{"formula": "tetragonal Cu2ZnBr4", "sg": "No. 111", "case": "at 3 GPa", "xc": "HISS", "remark": "without LO-TO splitting", "highest zone-center phonon [cm-1]": 228}
{"formula": "orthorhombic RuB2", "xc": "PBEsol", "remark": "without LO-TO splitting", "highest zone-center phonon [cm-1]": 836}
{"formula": "orthorhombic HgZnSe2", "sg": "No. 26", "case": "cell parameters taken from HgCdSe2", "xc": "PBEsol", "remark": "without LO-TO splitting", "highest zone-center phonon [cm-1]": 175}
{"formula": "cubic Ba2AlTaO6", "sg": "No. 225", "xc": "SevenNet-0 (machine-learned potential)", "remark": "without LO-TO splitting", "highest zone-center phonon [cm-1]": 739}
{"formula": "Ba2Cu3Ga", "sg": "Pmm2", "xc": "r²SCAN", "remark": "without LO-TO splitting", "highest zone-center phonon [cm-1]": 175}
{"formula": "V2Ir3In", "sg": "P4/mmm", "xc": "MACE-MPA-0 (machine-learned potential)", "remark": "without LO-TO splitting", "highest zone-center phonon [cm-1]": 267}
{"formula": "tetragonal Ba2IrO4", "sg": "No. 139", "case": "+0.5% (110) biaxial strain", "xc": "r²SCAN", "remark": "without LO-TO splitting", "highest zone-center phonon [cm-1]": 549}
{"formula": "orthorhombic Sb2Te5", "sg": "No. 43", "xc": "MACE-MPA-0 (machine-learned potential)", "remark": "without LO-TO splitting", "highest zone-center phonon [cm-1]": 170}
{"formula": "orthorhombic TaHfMo2P4", "sg": "No. 25", "xc": "HSE06", "remark": "without LO-TO splitting", "highest zone-center phonon [cm-1]": 438}
{"formula": "monoclinic AgNCO", "sg": "No. 11", "case": "-1% (001) biaxial strain", "xc": "LDA", "remark": "without LO-TO splitting", "highest zone-center phonon [cm-1]": 2275, "experimental value": "unstrained AgNCO (P21/m): highest zone-centre phonon 2152 cm⁻¹ (powder, FT-IR absorption)"}
{"formula": "La6InAgZn4", "sg": "I4/mmm", "xc": "MACE-MPA-0 (machine-learned potential)", "remark": "without LO-TO splitting", "highest zone-center phonon [cm-1]": 113}
{"formula": "β-Ag2CdI4", "sg": "No. 121", "case": "+1.2% (100) biaxial strain", "xc": "GFN1-xTB (tight binding)", "remark": "without LO-TO splitting", "highest zone-center phonon [cm-1]": 155}
{"formula": "trigonal SnGeSi6", "sg": "No. 156", "xc": "GFN1-xTB (tight binding)", "remark": "without LO-TO splitting", "highest zone-center phonon [cm-1]": 458}
{"formula": "tetragonal CuScGeS4", "sg": "No. 82", "xc": "PET-OMat-S (machine-learned potential)", "remark": "without LO-TO splitting", "highest zone-center phonon [cm-1]": 356}
{"formula": "orthorhombic GeS2", "sg": "No. 43", "xc": "PBEsol", "remark": "without LO-TO splitting", "highest zone-center phonon [cm-1]": 428}
{"formula": "tetragonal VMn2", "sg": "No. 139", "xc": "HISS", "remark": "without LO-TO splitting", "highest zone-center phonon [cm-1]": 405}
{"formula": "trigonal SrLa", "sg": "No. 164", "xc": "PBEsol", "remark": "without LO-TO splitting", "highest zone-center phonon [cm-1]": 113}
{"formula": "Mo3Rh", "sg": "Pm-3n", "xc": "SevenNet-0 (machine-learned potential)", "remark": "without LO-TO splitting", "highest zone-center phonon [cm-1]": 223}
{"formula": "ScInAl2N4", "sg": "Cm", "xc": "PBEsol", "remark": "without LO-TO splitting", "highest zone-center phonon [cm-1]": 691}
{"formula": "rhombohedral VMoO2", "sg": "No. 166", "xc": "HSE06", "remark": "without LO-TO splitting", "highest zone-center phonon [cm-1]": 664}
{"formula": "rock salt BaO", "sg": "No. 225", "case": "+1.2% (001) biaxial strain", "xc": "r²SCAN", "remark": "without LO-TO splitting", "highest zone-center phonon [cm-1]": 130, "experimental value": "unstrained BaO (Fm-3m): highest zone-centre phonon 146 cm⁻¹ (infrared TO mode)"}
{"formula": "Cd3HgS3Te", "sg": "R3m", "xc": "HSE06", "remark": "without LO-TO splitting", "highest zone-center phonon [cm-1]": 264}
{"formula": "tetragonal ScPt2Ga", "sg": "No. 123", "xc": "PET-OMAD-S (machine-learned potential)", "remark": "without LO-TO splitting", "highest zone-center phonon [cm-1]": 293}
{"formula": "K2BaTa2O7", "sg": "I4/mmm", "case": "at 16 GPa", "xc": "r²SCAN", "remark": "without LO-TO splitting", "highest zone-center phonon [cm-1]": 886}
{"formula": "MgPtIn", "sg": "F-43m", "xc": "LDA", "remark": "without LO-TO splitting", "highest zone-center phonon [cm-1]": 239}
{"formula": "monoclinic KRbMg3GeP4", "sg": "No. 3", "case": "uniaxially strained by +2.4% along [001]", "xc": "PBEsol", "remark": "without LO-TO splitting", "highest zone-center phonon [cm-1]": 374}
{"formula": "orthorhombic CoPdNi4", "sg": "No. 65", "case": "+0.75% (001) biaxial strain", "xc": "r²SCAN", "remark": "without LO-TO splitting", "highest zone-center phonon [cm-1]": 275}
{"formula": "trigonal Zr4S2Se5Te", "sg": "No. 156", "case": "cell parameters taken from Sn4S2Se5Te", "xc": "r2SCAN+rVV10", "remark": "without LO-TO splitting", "highest zone-center phonon [cm-1]": 305}
{"formula": "cubic InN", "sg": "No. 216", "case": "ε_biax = +1.6% in the (001) plane, all other strains zero", "xc": "vdW-DF2", "remark": "without LO-TO splitting", "highest zone-center phonon [cm-1]": 388, "experimental value": "InN (F-43m): highest zone-centre phonon 457 cm⁻¹ (film, Raman scattering)"}
{"formula": "CaSrF2", "sg": "R-3m", "xc": "PET-MAD-S 1.6 (machine-learned potential)", "remark": "without LO-TO splitting", "highest zone-center phonon [cm-1]": 334}
{"formula": "MgZrIrIn", "sg": "F-43m", "case": "+1.5% biaxial strain in the (001) plane", "xc": "r²SCAN", "remark": "without LO-TO splitting", "highest zone-center phonon [cm-1]": 291}
{"formula": "rhombohedral CrMo3Ru2", "sg": "No. 166", "case": "-2.4% (11-20) biaxial strain", "xc": "PBEsol", "remark": "without LO-TO splitting", "highest zone-center phonon [cm-1]": 418}